DFT results

At the DFT-HSE06 level, SrAlInSnO6 (space group R3, #146) (biaxial ε_∥ = +1%, (11-20) plane) shows a computed VBM–CBM gap of 4.39 eV. According to DFT (LDA), Li7TaO6 (space group R3, #146) (biaxial ε_∥ = -1.5%, (11-20) plane) has a computed VBM–CBM gap of 4.39 eV. At the DFT-HSE06 level, HfPt2Au (space group I4/mmm) (+1% biaxial strain in the (001) plane, other dimensions held) shows a computed VBM–CBM gap of 0.00 eV. At the AM05 level, AlB2-type magnesium diboride (space group P6/mmm, #191) shows a computed VBM–CBM gap of 0.00 eV. Experiment gives it a band gap of 0 eV (a metal, no gap). At the DFT-HSE06 level, Rh4As4SeS3 (space group R3, #146) shows a computed VBM–CBM gap of 1.82 eV. According to DD-r2SCANH, BaMg5P4 (space group P-3m1, #164) (+2.25% [1-100] uniaxial strain, lateral dimensions fixed) has a computed VBM–CBM gap of 1.78 eV. At the evGW0@r2SCAN level, Ba3Y4O9 (space group R-3) (on the lattice of Ba3In4O9) shows a computed VBM–CBM gap of 5.41 eV. When unstrained Ba3Y4O9 (R3) is measured, the band gap is 5.59 eV (powder, diffuse reflectance). At the DFT-r2SCAN level, Y5InN6 (space group P2/m, #10) (biaxial ε_∥ = +2.4%, (010) plane) shows a computed VBM–CBM gap of 0.99 eV. According to LAK, MoNb2CN2 (space group I4/mmm, #139) has a computed VBM–CBM gap of 0.00 eV. According to GW (G₀W₀@r2SCAN), Bi2P2Te4I3Br (space group Cm, #8) has a computed VBM–CBM gap of 1.07 eV. According to r2SCAN+D3(BJ), Ca2Bi2AlBO8 (space group Cm, #8) has a computed VBM–CBM gap of 3.29 eV. According to DFT-r2SCAN, CsKH2I4 (space group I422, #97) (at 1.5 GPa) has a computed VBM–CBM gap of 4.06 eV. According to evGW0@r2SCAN, LaAuS2 (space group Pnnm, #58) has a computed VBM–CBM gap of 2.49 eV. At the mBEEF level, MgSn2S2Se (space group Immm, #71) (in the MgPb2S2Se lattice) shows a computed VBM–CBM gap of 0.47 eV. At the GFN1-xTB (tight binding) level, Si2CGe (space group P63mc) (-2.25% biaxial strain in the (0001) plane, other dimensions held) shows a computed VBM–CBM gap of 0.00 eV. According to MS2, ZrRu2Sn (space group Fm-3m, #225) (biaxial ε_∥ = -0.5%, (001) plane) has a computed VBM–CBM gap of 0.20 eV.